Calculated properties

Q: What does SevenNet-0 (machine-learned potential) give for BaPt2Ga2 [I4/mmm]?
A: The formation energy is -0.8 eV/atom.

Task: estimate the DFT (PBEsol) result for Ga4Bi2AsSb [P3m1].
Answer: bulk modulus 48 GPa

Task: estimate the r2SCAN+rVV10 result for Cd3HgMn2Te6 [P3m1] (remark: not the ground state).
Answer: volume 34 Å³/atom

Task: estimate the EAM (force field) result for hexagonal close-packed Ru (+3% uniaxial strain along [0001], other dimensions held).
Answer: energy relative to the unstrained cell 15.82 meV/atom and uniaxial stress, positive in tension 12.07 GPa

Q: What does HISS+SOC give for AlLa2Y [P4mm]?
A: The theoretical band gap is 0.0 eV.

Task: estimate the r2SCAN+D4 result for SrAgGa3 [Fmm2].
Answer: volume 21 Å³/atom

Task: estimate the DFT-LDA result for Ga3NPAs [P3m1].
Answer: density of states within about 0.2 eV of the Fermi level 0.089 states/eV per atom

Q: What does r2SCAN+SOC give for YRu2GeSi [I4mm]?
A: The volume is 17 Å³/atom.

Q: What does WC give for AgCuAl4 [P4/mmm] (remark: doubtful: it includes the strain energy of another functional's geometry)?
A: The formation energy is -0.1 eV/atom.

Task: estimate the r2SCAN meta-GGA result for CuGaSeTe [I212121].
Answer: volume 25 Å³/atom

Q: What does r2SCAN meta-GGA give for Ba3Ti2SnO9 [P-3m1]?
A: The lowest optical phonon at the zone centre (negative if imaginary) is -33.45 cm⁻¹.

Task: estimate the r2SCAN meta-GGA result for InGa2BAs3P [Cm].
Answer: hole mass (harmonic mean over directions) 0.119 m_e, highest zone-centre vibration of the computed cell 612.1 cm⁻¹ and energy of mixing from InGa2BAs4 and InGa2BP4 in the Cm structure 9.627 meV/atom

Task: estimate the HSE06+D3 result for LuAlCl6 [C2].
Answer: theoretical band gap 6.2 eV

Q: What does DFT (PBEsol) give for TiGaSi [Cmcm]?
A: The bulk modulus is 129 GPa.

Q: What does r2SCAN meta-GGA give for MgCdS2 [P4/mmm] (on the lattice of MgCdSe2) (remark: without LO-TO splitting)?
A: The highest zone-center phonon frequency is 222 cm-1.

Task: estimate the r2SCAN+rVV10 result for CuAgHgSiTe4 [I-4] (remark: doubtful: it includes the strain energy of another functional's geometry).
Answer: formation energy -0.1 eV/atom

Q: What does OFR2 give for NbSi [Pm-3m]?
A: The density of states within about 0.2 eV of the Fermi level is 0.804 states/eV per atom and the mean Fermi velocity is 4.725 10⁵ m/s.

Q: What does HSE06 hybrid DFT give for LaNi2P2 [I4/mmm] (at 6 GPa) (remark: without LO-TO splitting)?
A: The highest zone-center phonon frequency is 348 cm-1.

Task: estimate the r2SCAN meta-GGA result for antifluorite Na2Se [Fm-3m].
Answer: volume 26 Å³/atom
In experiments on Na2Se (Fm-3m), the volume is 26.31 Å³/atom (diffraction).

Task: estimate the DFT (PBEsol) result for SnSiO4 [P222_1].
Answer: hole mass (harmonic mean over directions) 2.946 m_e

Task: estimate the r2SCAN meta-GGA result for MoRh2Cu [Pmmm].
Answer: density of states within about 0.2 eV of the Fermi level 0.574 states/eV per atom, mean Fermi velocity 5.584 10⁵ m/s, Drude plasma energy (mean over directions) 6.332 eV and resistivity times mean free path, ρλ (mean over directions) 7.702 10⁻¹⁶ Ω m²

Task: estimate the HSE06 hybrid DFT result for MgZn3Ge2O8 [R-3m].
Answer: theoretical band gap 3.7 eV

Q: What does r2SCAN meta-GGA give for In3Ga3AlSb7 [R3m]?
A: The lowest optical phonon at the zone centre (negative if imaginary) is 22.99 cm⁻¹.

Task: estimate the r2SCAN meta-GGA result for InGa3Al2As6 [Pmm2].
Answer: bulk modulus 71 GPa

Task: estimate the DFT (PBEsol) result for Ba2MgSe3 [Immm] (remark: without LO-TO splitting).
Answer: highest zone-center phonon frequency 202 cm-1

Q: What does PBEsol+DMFT give for Pt8NiPd [P4/m] (+1.6% biaxial strain in the (001) plane)?
A: The largest lasting moment of a d shell in the paramagnet is 0.535 μB, the largest instantaneous moment of a d shell is 1.054 μB and the mass enhancement of the quasiparticles is 1.215.

Q: What does r2SCAN meta-GGA give for In2AlNSb2 [I-4m2]?
A: The density is 5.538 g/cm³, the mean distance to the nearest neighbour is 2.468 Å, the lattice constant a is 4.184 Å, the lattice constant c is 17.61 Å and the mean distance from the N site to its 4 nearest neighbours is 2.313 Å.

Task: estimate the DFT (PBEsol) result for PbTiF6 [Fm-3m] (remark: without LO-TO splitting).
Answer: highest zone-center phonon frequency 622 cm-1

Task: estimate the PET-OMAD-S (machine-learned potential) result for Au2GeSe2Te [Imm2].
Answer: formation energy 0.0 eV/atom

Q: What does rVV10 give for Pt2S2SeTe [P3m1]?
A: The density of states within about 0.2 eV of the Fermi level is 0.272 states/eV per atom, the shear modulus (Hill average) is 27.73 GPa, the Young's modulus (Hill average) is 70.17 GPa, the elastic constant C11 is 152.2 GPa, the elastic constant C12 is 50.24 GPa and the elastic constant C13 is 34.78 GPa.

Task: estimate the r2SCAN meta-GGA result for VPt5 [Cmmm].
Answer: net magnetic moment 0.2 μB/atom

Q: What does DD-RSH-CAM give for MgZn2O3 [I-4m2]?
A: The theoretical band gap is 4.7 eV.
When MgZn2O3 (alloy, P63mc) is measured, the band gap is 3.99 eV (film, optical transmission).